DFT results

1. ScTa2In3 [Cmmm]: GGA-PBEsol formation enthalpy 0.0 eV atom⁻¹
2. Sn6S5 [C2/m]: r2SCAN meta-GGA density of states N(E) averaged over approximately E_F ± 0.4 eV 0.265 states/eV per atom
3. HfW2S8 [P-3m1]: HSE06+D3 (remark: doubtful: it relaxed to a cell whose proportions differ from the given one's by over 8%) theoretical energy gap 1.5 eV
4. CaTl2I4 [C2/m]: WC electron band mass 0.42 m0
5. CuSe (copper monoselenide) [C2/m]: MACE-MPA-0 (machine-learned potential) formation enthalpy -0.1 eV atom⁻¹ [experiment: CuSe (P63/mmc): formation enthalpy = -39.5 kJ/mol (298 K)]
6. wurtzite mercuric selenide [P63mc]: r2SCAN+D3(BJ)-ATM formation enthalpy -0.2 eV atom⁻¹ [experiment: HgSe (F-43m): formation enthalpy = -0.24 eV/atom (298 K, thermochemical tables)]
7. ilmenite-type calcium tin oxide: DD-r2SCANH theoretical energy gap 6.0 eV [experiment: band gap = 4.4 eV (powder, optical absorption)]
8. ordered Ba0.5Sr0.5Cr2O4 [P-31m]: rigid-ion Morse (force field) (remark: doubtful: it relaxed to a cell whose proportions differ from the given one's by over 8%) softest optical mode frequency at q = 0 (negative if unstable) 62.10 cm^-1